First-principles data

YInH6 [R-3m]
functional: LDA
DOS within ~0.2 eV of EF: 0.172 states/eV per atom

Au3Cu [P63/mmc]
functional: MACE-MPA-0 (machine-learned potential)
atomic volume: 17 Å³/atom
experimental value: Au3Cu (Pm-3m): volume 15.76 Å³/atom (diffraction)

ordered Rb₀.₅Cs₀.₅Br [R3̄m]
functional: evGW0@r2SCAN
calculated energy gap: 7.4 eV

Ag₂GeSSe₂ [Imm2]
functional: r2SCAN
crystal density: 5.443 g/cm3
mean nearest-neighbour distance: 2.399 angstrom
unit-cell edge length a: 3.902 angstrom
b-axis lattice constant: 12.10 angstrom
lattice constant c: 6.181 angstrom
Ag-site bond length averaged over the 4 nearest neighbours: 2.619 angstrom